As measured, SbBr3 (Pnma) has a volume of 34.31 Å³/atom (diffraction). At the HSE06+D3 level, antimony tribromide in Pnma shows a mean atomic volume of 32.0 Å³ per atom. At the PBEsol-1/2 level, beta-silicon nitride shows a difference between the minimum direct gap and the fundamental gap in PBEsol-1/2 of 0.13 eV. At the DFT-PBEsol level, MoTi<sub>7</sub>Ca<sub>32</sub>N<sub>32</sub> in P1 shows a computed band gap of 0.00 eV. At the DFT (r2SCAN) level, Mg<sub>2</sub>CaSb<sub>2</sub>(10-11) surface in P-3m1 shows a surface energy σ of 0.46 J/m2. At the r2SCAN+rVV10 level, HfTeS in P3m1 shows a volumetric mass density of 7.05 g/cm^3, an E<sub>hull</sub> (compound itself excluded from the hull) of 20 meV/atom, a cohesive energy (E<sub>coh</sub>) of 5.47 eV atom⁻¹ and a DOS(E<sub>F</sub>) of 0.04 per eV per atom. According to DFT (r2SCAN), the B interstitial (B<sub>i</sub>) in Fe<sub>2</sub>Mn<sub>3</sub>Ge<sub>3</sub> in P6<sub>3</sub>/mcm has a B–host binding energy for a single guest atom of 0.17 eV, a lattice volume expansion due to a single boron interstitial of -1.4 Å³ and a ΔM<sub>tot</sub> of the cell on adding one B atom of -2.72 μB. According to DFT (r2SCAN), wurtzite-stannite HgCu<sub>2</sub>SiS<sub>4</sub> has a hydrogenic donor binding energy of 19.9 meV, a donor Bohr radius of 29.3 angstrom and a static dielectric constant for point-charge screening of 12.4. At the DFT (r2SCAN) level, Mo<sub>2</sub>Ta in I4/mmm shows a shear modulus μ of 116 GPa and a Young's modulus E of 302 GPa. According to DFT (r2SCAN), Zr<sub>8</sub>Cr<sub>8</sub>PbAg<sub>7</sub>S<sub>32</sub> in Fmm2 has a shear modulus μ of 21 GPa and a Young's modulus E of 58 GPa. According to DFT (r2SCAN), In<sub>3</sub>Zr in I4/mmm has a heat of formation of -0.33 eV atom⁻¹. At the r2SCAN+rVV10 level, zirconium triselenide in P2<sub>1</sub>/m shows a volumetric mass density of 5.66 g/cm^3, an E<sub>hull</sub> (compound itself excluded from the hull) of -62 meV/atom and a cohesive energy (E<sub>coh</sub>) of 4.76 eV atom⁻¹. At the DFT (r2SCAN) level, the (11-1) surface of La6Ga11TaO28 in C2 shows a surface energy σ of 1.05 J/m2. According to r2SCAN+rVV10, Zr8In in I4/mmm has a heat of formation of -0.10 eV atom⁻¹. At the DFT (r2SCAN) level, spinel Rh<sub>2</sub>CdO<sub>4</sub> shows a mean atomic volume of 12.2 Å³ per atom. At the r2SCAN+rVV10 level, ScGeSe in R-3m shows a volumetric mass density of 4.64 g/cm^3, an E<sub>hull</sub> (compound itself excluded from the hull) of 128 meV/atom, a cohesive energy (E<sub>coh</sub>) of 4.85 eV atom⁻¹ and a DOS(E<sub>F</sub>) of 0.30 per eV per atom. At the DFT-PBEsol level, Al<sub>4</sub>Fe<sub>3</sub>Mn in Im-3m shows a weighted surface energy of the Wulff shape of 2.049 J/m2, a flatness of the Wulff construction of 1, an elongation of the equilibrium morphology of 1 and a ΔE<sub>f</sub> (5 nm particle) of -0.085 eV atom⁻¹.